| compound | space group | case | measured | theory | remark | result |
|---|---|---|---|---|---|---|
| V3Ag2 | Fmmm | - | - | LDA | - | density of states within about 0.4 eV of the Fermi level 0.845 states/eV per atom |
| sodium trithiophosphate | Cmc2₁, no. 36 | neutral hydrogen interstitial (Hᵢ), 32 atoms/cell | - | evGW@r²SCAN | - | calculated gap between filled and empty levels 2.900 eV |
| TiNbSi | Ima2, no. 46 | - | - | PET-OMat-S (machine-learned potential) | - | shear modulus (Hill average) 89.00 GPa; Young's modulus (Hill average) 225.3 GPa; highest zone-centre vibration of the computed cell 419.3 cm⁻¹; energy of mixing from Ti2Si and Nb2Si in the I4/mcm structure -3.003 meV/atom; Poisson's ratio (Hill average) 0.266; longitudinal speed of sound in a polycrystal 6.920 km/s |
| Rh₈LiSn₁₅ | Imm2, no. 44 | - | - | MS-PBEl | - | density of states within about 0.4 eV of the Fermi level 0.407 states/eV per atom |
| Ta₃Pt₄ | - | (110) surface slab, thickness ~7 Å, Nb replacing the outermost Ta atoms | - | PBEsol | - | mean distance to the nearest neighbour 2.649 Å; height between the outermost atoms 4.692 Å; distance from a replaced site to the nearest atom of the rest of the film 2.606 Å |
| ScMoO₂ | R3̄m, no. 166 | (112̄0) face, 4.5 Å thick | - | r²SCAN+rVV10 | doubtful: a missing or small moment may come from starting with too little spin, or none | density of states within about 0.2 eV of the Fermi level 0.457 states/eV per atom |
| ZrTeS₄ | - | neutral tellurium vacancy (V(Te)) in a sheet, 36 atoms/cell | - | r2SCAN | - | calculated widest gap near the Fermi level 1.304 eV; calculated gap between filled and empty levels 0.000 eV |
| Fe₂Co | Fmmm, no. 69 | (001) face, 11.9 Å thick | - | LDA | doubtful: it includes the strain energy of another functional's geometry | surface energy 3.11 J/m² |
| BeZn₃Se₄ | I4̄2m, no. 121 | (100) face, 11.0 Å thick | - | WC | - | ionization energy 5.89 eV |
| Mo2BC | Cmcm | - | - | PBEsol | - | density of states within about 0.4 eV of the Fermi level 0.373 states/eV per atom |
| CuAl₇ | P4/mmm, no. 123 | - | - | HISS | doubtful | density of states within about 0.4 eV of the Fermi level 0.278 states/eV per atom |
| Au₆Cu₅ | Immm, no. 71 | silver incorporated on the gold sublattice (Ag(Au)) (next to 5 Au and 6 Cu), substitution level 1/18 | - | r2SCAN | - | substitution energy 0.19 eV |
| Mg3Cd3Se5Te | P3m1 | As substituting for Se (site 5 of 5), 1 in 20 | - | r²SCAN+D4 | - | calculated widest gap near the Fermi level 1.201 eV; calculated gap between filled and empty levels 0.000 eV |
| Nb₄AlB | P4/mcc, no. 124 | - | - | HSE06 | - | density of states within about 0.4 eV of the Fermi level 0.441 states/eV per atom |
| Ti3Sn | Pm-3m | Be substituting for Sn, 1 in 8 | - | HSE06 | - | density of states within about 0.4 eV of the Fermi level 0.920 states/eV per atom |
| Ca₂CdO₃ | P3̄m1, no. 164 | nitrogen incorporated on the oxygen sublattice (N(O)) (next to 3 Ca and 3 Cd), substitution level 1/12 | - | HSE06 | - | calculated widest gap near the Fermi level 2.429 eV; calculated gap between filled and empty levels 0.000 eV; net spin moment of the cell 1 μB; largest spin moment on one atom 0.534 μB |
| SnMoSe4 | Cm | neutral Mo vacancy, 36-atom cell | - | r²SCAN+rVV10 | - | density of states within about 0.4 eV of the Fermi level 0.326 states/eV per atom |
| V₃PO₇ | - | (112̄0) surface slab, thickness t ≈ 8 Å (ordered-cell indices) | - | PBEsol+U | - | magnetic moment 0.55 μB per atom |
| Rb₂ZrCl₄Br₂ | C2/m, no. 12 | (010) face, 14.5 Å thick | bulk Rb2ZrCl4Br2 (alloy, Fm-3m): optical gap = 3.78 eV (optical band gap) | HSEsol | - | calculated band gap 4.47 eV |
| LaScAl₂ | P4/mmm, no. 123 | zinc incorporated on the aluminum sublattice (Zn(Al)), doped with 5% zinc | - | r2SCAN | - | lattice constant a 3.582 Å; lattice constant c 7.239 Å; mean distance from the doped site to its 13 nearest neighbours 3.230 Å; change in volume per atom -0.317 % |
| LaCo3CuC | P6/mmm | N substituting for C, 1 in 6 | - | BEEF-vdW | doubtful: it includes the strain energy of another functional's geometry | substitution energy 0.01 eV |
| copper diphosphide | P2₁/c, no. 14 | - | band gap = 1.55 eV (optical absorption edge at room temperature) | r2SCAN | - | calculated band gap 1.03 eV |
| rock-salt tin(II) selenide | Fm3̄m, no. 225 | (110) face, 6.3 Å thick | SnSe (Pnma): work function = 3.9 eV | optB88-vdW | - | work function 4.44 eV |
| Ta₄Ir | I4/m, no. 87 | (100) face, 10.7 Å thick | - | vdW-DF2 | - | work function 3.52 eV |
| CaTi2O4-type magnesium chromite | - | - | MgCr2O4 (Fd-3m): band gap = 3.1 eV (nanostructure); MgCr2O4 (phase not stated): ordered moment = 2.63 μB (for Cr, 4.2 K) | HSE06 | not the ground state | calculated widest gap near the Fermi level 3.296 eV; calculated gap between filled and empty levels 3.296 eV; largest spin moment on one atom 2.582 μB |
| K₃RbNa₂Ir₂Br₁₂ | Cm, no. 8 | - | - | r2SCAN | doubtful: it includes the strain energy of another functional's geometry | energy of mixing from Rb2NaIrBr6 and K2NaIrBr6 in the P-3m1 structure -0.014 meV/atom |
| Ca₅MgS₆ | C2/m, no. 12 | - | - | PBEsol | - | hole mass (harmonic mean over directions) 0.477 m_e |
| PdIn | P2₁3, no. 198 | (001) face, 7.8 Å thick | - | PBEsol | - | work function 4.44 eV |
| VP₂O₇ | C2/c, no. 15 | - | - | r²SCANh | doubtful | calculated widest gap near the Fermi level 3.299 eV |
| FeB-type YCu | Pnma | neutral Cu interstitial, 32-atom cell | - | HSEsol | - | density of states within about 0.4 eV of the Fermi level 0.569 states/eV per atom |
| HfNi₄Au | F4̄3m, no. 216 | lithium incorporated on the nickel sublattice (Li(Ni)), substitution level 1/16 | - | HSE06 | - | substitution energy 0.20 eV |
| Zr3TaSe8 | C2/m | sheet, 2 layers | - | rVV10 | - | density of states within about 0.2 eV of the Fermi level 0.333 states/eV per atom |